Simulation summary

| formula | symmetry | case | observed | method | remark | result |
|---|---|---|---|---|---|---|
| trigonal Mg3Co5O8 | P3m1, trigonal | - | - | MACE-MPA-0 (machine-learned potential) | not the ground state | shear modulus (Hill average) 48.93 GPa; Young's modulus (Hill average) 131.5 GPa; elastic constant C11 218.2 GPa; elastic constant C12 124.2 GPa; elastic constant C13 99.35 GPa; elastic constant C33 188.4 GPa |
| cubic Co2Li11 | I-43m, cubic | - | - | SevenNet-l3i5 (machine-learned potential) | not the ground state | shear modulus (Hill average) 14.28 GPa; Young's modulus (Hill average) 35.61 GPa; elastic constant C11 45.02 GPa; elastic constant C12 12.66 GPa; elastic constant C44 13.14 GPa; Poisson's ratio (Hill average) 0.247 |
| tetragonal K3TiF7 | P4/mbm, tetragonal | - | - | PET-MAD-S 1.6 (machine-learned potential) | - | shear modulus (Hill average) 13.71 GPa; Young's modulus (Hill average) 36.31 GPa; elastic constant C11 38.73 GPa; elastic constant C12 33.80 GPa; elastic constant C13 25.35 GPa; elastic constant C33 66.37 GPa |
| cubic Sb | Im-3m, cubic | - | Sb (R-3m): Poisson's ratio 0.251, Debye temperature 200 K (0 to 300 K, approximate value); Sb (rhombohedral, R-3m): Young's modulus 78 GPa; Sb (trigonal, R-3m): shear modulus 20 GPa; Sb (α-As type, R-3m): longitudinal speed of sound 3140 m/s, transverse speed of sound 1800 m/s | PET-MAD-S 1.6 (machine-learned potential) | - | shear modulus (Hill average) 15.11 GPa; Young's modulus (Hill average) 41.69 GPa; Poisson's ratio (Hill average) 0.379; longitudinal speed of sound in a polycrystal 3.208 km/s; transverse speed of sound in a polycrystal 1.416 km/s; elastic Debye temperature 159.0 K |
| monoclinic YTaO4 | P21, monoclinic | - | YTaO4 (P2/c): Young's modulus 182 GPa (film, nanoindentation) | MACE-MPA-0 (machine-learned potential) | - | shear modulus (Hill average) 76.65 GPa; Young's modulus (Hill average) 197.8 GPa; Poisson's ratio (Hill average) 0.290; longitudinal speed of sound in a polycrystal 5.878 km/s; transverse speed of sound in a polycrystal 3.194 km/s; elastic Debye temperature 459.6 K |
| delafossite AgTaN2 | R-3m | - | - | MACE-MPA-0+D3(BJ) (machine-learned potential) | - | shear modulus (Hill average) 67.04 GPa; Young's modulus (Hill average) 178.3 GPa; elastic constant C11 322.2 GPa; elastic constant C12 122.8 GPa; elastic constant C13 92.99 GPa; elastic constant C33 315.0 GPa |
| rhombohedral BaFe2TiO6 | R3, rhombohedral | - | - | rigid-ion Morse (force field) | - | shear modulus (Hill average) 66.37 GPa; Young's modulus (Hill average) 174.0 GPa; elastic constant C11 277.2 GPa; elastic constant C12 113.5 GPa; elastic constant C13 85.12 GPa; elastic constant C33 259.6 GPa |
| tetragonal ordered In0.25Ga0.75As | P-4m2, tetragonal | - | - | PBEsol | - | shear modulus (Hill average) 36.79 GPa; Young's modulus (Hill average) 92.47 GPa; elastic constant C11 119.2 GPa; elastic constant C12 25.70 GPa; elastic constant C13 45.87 GPa; elastic constant C33 97.09 GPa |
| tetragonal GaH2F | P4/mmm, tetragonal | - | - | PET-MAD-S 1.6 (machine-learned potential) | - | shear modulus (Hill average) 48.82 GPa; Young's modulus (Hill average) 120.0 GPa; elastic constant C11 157.5 GPa; elastic constant C12 21.79 GPa; elastic constant C13 6.57 GPa; elastic constant C33 301.7 GPa |
| hexagonal RbAlSiO4 | P63, hexagonal | - | - | SevenNet-l3i5 (machine-learned potential) | - | shear modulus (Hill average) 39.37 GPa; Young's modulus (Hill average) 97.38 GPa; elastic constant C11 101.0 GPa; elastic constant C12 27.98 GPa; elastic constant C13 32.95 GPa; elastic constant C33 187.5 GPa |
| PbGe9 | Imm2 | - | - | SevenNet-l3i5 (machine-learned potential) | - | shear modulus (Hill average) 21.09 GPa; Young's modulus (Hill average) 56.04 GPa; Poisson's ratio (Hill average) 0.328; longitudinal speed of sound in a polycrystal 3.834 km/s; transverse speed of sound in a polycrystal 1.938 km/s; elastic Debye temperature 219.9 K |
| YGaN2 | P3m1 | - | - | SevenNet-l3i5 (machine-learned potential) | - | shear modulus (Hill average) 31.41 GPa; Young's modulus (Hill average) 86.92 GPa; elastic constant C11 172.4 GPa; elastic constant C12 85.68 GPa; elastic constant C13 105.4 GPa; elastic constant C33 186.8 GPa |
| B2 CoTi | Pm-3m, cubic | - | shear modulus 54 GPa, Young's modulus 143 GPa, C11 203 GPa (rectangular parallelepiped resonance), C12 129 GPa (rectangular parallelepiped resonance), C44 68 GPa (rectangular parallelepiped resonance) | EAM (force field) | - | shear modulus (Hill average) 29.99 GPa; Young's modulus (Hill average) 83.49 GPa; elastic constant C11 132.6 GPa; elastic constant C12 127.3 GPa; elastic constant C44 87.65 GPa |
| rhombohedral ordered ZnSe0.5Te0.5 | R3m, rhombohedral | - | - | Stillinger-Weber (force field) | - | shear modulus (Hill average) 32.74 GPa; Young's modulus (Hill average) 86.20 GPa; elastic constant C11 134.0 GPa; elastic constant C12 61.95 GPa; elastic constant C13 49.18 GPa; elastic constant C33 118.8 GPa |
| zinc-blende InSb | F-43m | - | shear modulus 24.2 GPa (zincblende, isotropic polycrystal average), Young's modulus 61.9 GPa (zincblende, isotropic polycrystal average), C11 67.2 GPa (zincblende, 298 K), C12 36.7 GPa (single crystal, 298 K, adiabatic), C44 30.2 GPa (cubic, single crystal, 298 K), Poisson's ratio 0.298 (isotropic average of measured elastic constants) | PBE | - | shear modulus (Hill average) 19.62 GPa; Young's modulus (Hill average) 50.08 GPa; elastic constant C11 54.83 GPa; elastic constant C12 28.49 GPa; elastic constant C44 25.64 GPa; Poisson's ratio (Hill average) 0.276 |
| cubic InN | Fm-3m, cubic | at the lattice parameters of YN | - | r2SCAN | - | shear modulus (Hill average) 57.68 GPa; Young's modulus (Hill average) 140.8 GPa; elastic constant C11 111.7 GPa; elastic constant C12 70.06 GPa; elastic constant C44 110.7 GPa |
| gamma-Si3N4 | Fd-3m, cubic | - | shear modulus 148 GPa (γ, spinel, nanoindentation), Young's modulus 583.8 GPa (cubic spinel (gamma), ceramic, Brillouin scattering) | PBE | - | shear modulus (Hill average) 250.1 GPa; Young's modulus (Hill average) 583.7 GPa; energy relative to the P63/m structure 140.2 meV/atom |
| GaNbCGe | R3m | - | - | PET-OMAD-S (machine-learned potential) | - | shear modulus (Hill average) 16.19 GPa; Young's modulus (Hill average) 46.34 GPa; elastic constant C11 128.3 GPa; elastic constant C12 81.18 GPa; elastic constant C13 104.9 GPa; elastic constant C33 242.3 GPa |
| tetragonal InBP2 | P-4m2, tetragonal | - | - | PET-OMat-S (machine-learned potential) | - | shear modulus (Hill average) 45.72 GPa; Young's modulus (Hill average) 117.8 GPa; elastic constant C11 151.7 GPa; elastic constant C12 48.31 GPa; elastic constant C13 66.66 GPa; elastic constant C33 173.4 GPa |
| hexagonal GaAs | P63mc, hexagonal | at the lattice parameters of InAs | unstrained GaAs (F-43m): Young's modulus 117 GPa; unstrained GaAs (phase not stated): shear modulus 46.6 GPa (isotropic average) | PET-OMAD-S (machine-learned potential) | - | shear modulus (Hill average) 27.77 GPa; Young's modulus (Hill average) 57.10 GPa; elastic constant C11 58.63 GPa; elastic constant C12 3.57 GPa; elastic constant C13 -1.60 GPa; elastic constant C33 63.43 GPa |
| trigonal Cu2ScGaO4 | P-3m1, trigonal | - | - | r2SCAN | - | shear modulus (Hill average) 54.19 GPa; Young's modulus (Hill average) 145.9 GPa; elastic constant C11 227.3 GPa; elastic constant C12 84.96 GPa; elastic constant C13 107.4 GPa |
| tetragonal VZr2CN2 | I4mm, tetragonal | - | - | MACE-MPA-0 (machine-learned potential) | - | shear modulus (Hill average) 133.7 GPa; Young's modulus (Hill average) 336.7 GPa; elastic constant C11 415.4 GPa; elastic constant C12 148.1 GPa; elastic constant C13 125.5 GPa; elastic constant C33 471.8 GPa |
| monoclinic ordered Hf0.125Ti0.875Si0.875Ge0.125 | Pm, monoclinic | - | - | PET-OMat-S (machine-learned potential) | - | shear modulus (Hill average) 88.86 GPa; Young's modulus (Hill average) 220.9 GPa; Poisson's ratio (Hill average) 0.243; longitudinal speed of sound in a polycrystal 7.046 km/s; transverse speed of sound in a polycrystal 4.104 km/s; elastic Debye temperature 544.8 K |
| tetragonal La2ZnSiO6 | P4/mmm, tetragonal | - | - | SevenNet-l3i5 (machine-learned potential) | - | shear modulus (Hill average) 77.25 GPa; Young's modulus (Hill average) 203.0 GPa; elastic constant C11 279.4 GPa; elastic constant C12 145.3 GPa; elastic constant C13 118.2 GPa; elastic constant C33 316.5 GPa |